Calculated properties

At the r2SCAN level, kesterite-type MgCu2SnSe4 shows a formation energy of -0.61 eV atom⁻¹.
According to MACE-MPA-0 (machine-learned potential), tetragonal Mg6In2C (space group P4/mmm, #123) has a formation energy of 0.02 eV atom⁻¹.
According to SevenNet-0 (machine-learned potential), trigonal MgBi2O6 (space group P-31m, #162) has a formation energy of -1.20 eV atom⁻¹.
According to PBEsol, orthorhombic CaMgCd2O4 (space group Cmmm, #65) has a formation energy of -1.97 eV atom⁻¹.
According to PBEsol, monoclinic SrLuO4 (space group Cm, #8) has a formation energy of -2.37 eV atom⁻¹.
At the SCAN+rVV10 level, tetragonal Hf2Ir2BiSb (space group P-4m2, #115) shows a formation energy of -0.95 eV atom⁻¹.
According to LDA, cubic NaBaHgAs (space group F-43m, #216) (remark: doubtful: it includes the strain energy of another functional's geometry) has a formation energy of -0.64 eV atom⁻¹.
At the PET-OMAD-S (machine-learned potential) level, tetragonal Ta2Nb4Mo5W (space group I4/mmm, #139) shows a formation energy of -0.11 eV atom⁻¹.
At the BLYP level, tetragonal CsNaCdSe2 (space group I-4m2, #119) shows a formation energy of -1.18 eV atom⁻¹.
According to HSE06, hexagonal sodium diselenide (space group P63/mmc, #194) has a formation energy of -0.93 eV atom⁻¹. Experimentally, NaSe (P63/mmc) has a formation enthalpy of -193.9 kJ/mol (reaction calorimetry in liquid ammonia).
At the HSE06+D3(BJ) level, monoclinic ordered Zr0.5Ti0.5S3 (space group Pm, #6) shows a formation energy of -1.41 eV atom⁻¹.
According to LDA, tetragonal Ag2CdSiSe4 (space group I-42m, #121) has a formation energy of -0.29 eV atom⁻¹.
At the SOGGA level, orthorhombic Y2CuAg (space group Amm2, #38) shows a formation energy of -0.23 eV atom⁻¹.
According to r2SCAN, orthorhombic LaGaSe2 (space group Pmn21, #31) has a formation energy of -1.57 eV atom⁻¹.
At the HSE06 level, tetragonal Au2In3Sn (space group P-4m2, #115) shows a formation energy of -0.23 eV atom⁻¹.
According to GAM, rhombohedral LuBiO3 (space group R3c, #161) (remark: doubtful: it includes the strain energy of another functional's geometry) has a formation energy of -2.07 eV atom⁻¹.